First-principles data

Calculations on CsGa<sub>3</sub>Rb (I4/mmm) with HSE yield a calculated E<sub>g</sub> of 0.25 eV.
With HSE, we obtain for La<sub>2</sub>MnN<sub>5</sub>Nb (Cmc2<sub>1</sub>) a calculated E<sub>g</sub> of 0.00 eV.
With r²SCAN, we obtain for HgIn (R-3m) a calculated E<sub>g</sub> of 0.00 eV. Experimentally, HgIn (R-3m) has a band gap of 0 eV (a metal, no gap).
Calculations on Rb2La2PaSe6 (C2/m) with HSE yield a calculated E<sub>g</sub> of 2.20 eV.
With HSE, we obtain for SrCuScS3 (Cmcm) a calculated E<sub>g</sub> of 1.89 eV. Experimentally, it has a band gap of 2.24 eV (powder, diffuse reflectance).
Calculations on F<sub>11</sub>FeHf<sub>2</sub> (Ibam) with HSE yield a calculated E<sub>g</sub> of 5.07 eV.
With HSE, we obtain for Co<sub>2</sub>Sb<sub>2</sub>ScV (Pmn2<sub>1</sub>) a calculated E<sub>g</sub> of 1.16 eV.
Calculations on Cr<sub>3</sub>O<sub>14</sub>P<sub>4</sub> (P-1) with HSE yield a calculated E<sub>g</sub> of 3.02 eV.
Calculations on C<sub>12</sub>H<sub>24</sub>CdCl<sub>6</sub>N<sub>4</sub>O<sub>2</sub> (P-1) with HSE yield a calculated E<sub>g</sub> of 3.87 eV.
With r²SCAN+U+rVV10, we obtain for Tl4MnBr6 (P4/mnc) a calculated E<sub>g</sub> of 2.73 eV.
Calculations on Br<sub>6</sub>CuMnNa<sub>2</sub> (P1) with HSE yield a calculated E<sub>g</sub> of 1.74 eV.
Calculations on SrBi2B4O10 (P-1) with HSE yield a calculated E<sub>g</sub> of 4.98 eV.
Calculations on C<sub>7</sub>H<sub>6</sub>N<sub>6</sub>O<sub>2</sub> (P-1) with HSE yield a calculated E<sub>g</sub> of 3.03 eV.
Calculations on F<sub>4</sub>Li<sub>2</sub>V (Imma) with HSE yield a calculated E<sub>g</sub> of 4.47 eV.
Calculations on O<sub>12</sub>PbY<sub>6</sub> (P-1) with r²SCAN yield a calculated E<sub>g</sub> of 0.68 eV.
Calculations on NaGd2OsO6 (P21/c) with HSE yield a calculated E<sub>g</sub> of 2.65 eV.